Calculations on ZrGeO₄ (space group I4₁/a, No. 88) (+2.4% (110) biaxial strain) with HSE06@PBE yield a calculated lowest direct bandgap of 5.969 eV.
Calculations on Na₂Zn₂CSe (space group P4mm, No. 99) (+1.5% strain applied along the [110] axis) with HSE06@PBE yield a calculated lowest direct bandgap of 1.256 eV.
With RPBE+D3(BJ), we obtain for K6ZnS4 (space group P63mc) a calculated lowest direct bandgap of 2.176 eV.
With DFT-HSE06, we obtain for In₂PAs (space group P4̄m2, No. 115) (+6.75% shear, axes [001] and [100]) (remark: doubtful: the step to a band edge, which was taken from another method's bands, may not hold here) a calculated lowest direct bandgap of 0.352 eV.
Experimentally, unstrained HfO2 (phase not stated) has a smallest direct gap of 5.9 eV. With DFT (LDA), we obtain for tetragonal HfO₂ (-2% (001) biaxial strain) a calculated lowest direct bandgap of 4.542 eV.
Measurements on SnS (Pnma) find a smallest direct gap of 1.39 eV (alpha-SnS, orthorhombic Pnma, single crystal, 27 K, spectroscopic ellipsometry). With DFT-PBE, we obtain for SnS (space group Pnma) a calculated lowest direct bandgap of 1.091 eV.
Calculations on GaAl₂PAs₂ (space group P3m1, No. 156) with DFT-PBE yield a calculated lowest direct bandgap of 1.436 eV.
Calculations on K4SnTe4 (space group P-43m) with HSE06@PBE yield a calculated lowest direct bandgap of 1.569 eV.